Computed values

Task: estimate the PBEsol result for Au2S (Pn-3m) (+0.8% uniaxial strain along [111]).
Answer: V/N 24.0 Å3/atom
Experiment gives unstrained Au2S (Pn-3m) a volume of 21.09 Å³/atom (diffraction).

Q: What does r2SCAN give for YNi2B2C (I4/mmm) (+2.4% biaxial strain in the (100) plane)?
A: The V/N is 11.0 Å3/atom.